According to GGA-PBEsol, t-HfO2 (biaxially strained by -1.6% in the (001) plane) has a V/N of 10.5 A^3/atom. Measurements on unstrained HfO2 (P21/c) find a volume of 11.53 Å³/atom (diffraction).

According to MACE-MPA-0 (machine-learned potential), orthorhombic Ti2Ta2Ru5Al in Amm2 (ε_[001] = +2%, uniaxial) has a V/N of 15.0 A^3/atom.

According to PET-MAD-S 1.6 (machine-learned potential), hexagonal Ru3Pt in P-6m2 (biaxially strained by -1.5% in the (0001) plane) has a V/N of 13.7 A^3/atom.

At the GGA-PBEsol level, PbHfO3 in P4mm shows a V/N of 14.1 A^3/atom. Experimentally, PbHfO3 (Pbam) has a volume of 13.97 Å³/atom (diffraction).

According to rigid-ion Morse (force field), tetragonal Ba2ZrTiO6 in P4mm has a V/N of 13.9 A^3/atom.

At the PET-OMAD-S (machine-learned potential) level, Ti2Ta2NbCo5 in P4/mmm shows a V/N of 13.2 A^3/atom.

According to GGA-PBE, monoclinic Sc3AlB2N6 in Cm (at 5 gigapascals) has a V/N of 11.8 A^3/atom.

At the revPBE level, As in Pm-3m shows a V/N of 20.9 A^3/atom. Measurements on As (R-3m) find a volume of 21.30 Å³/atom (4 K, diffraction).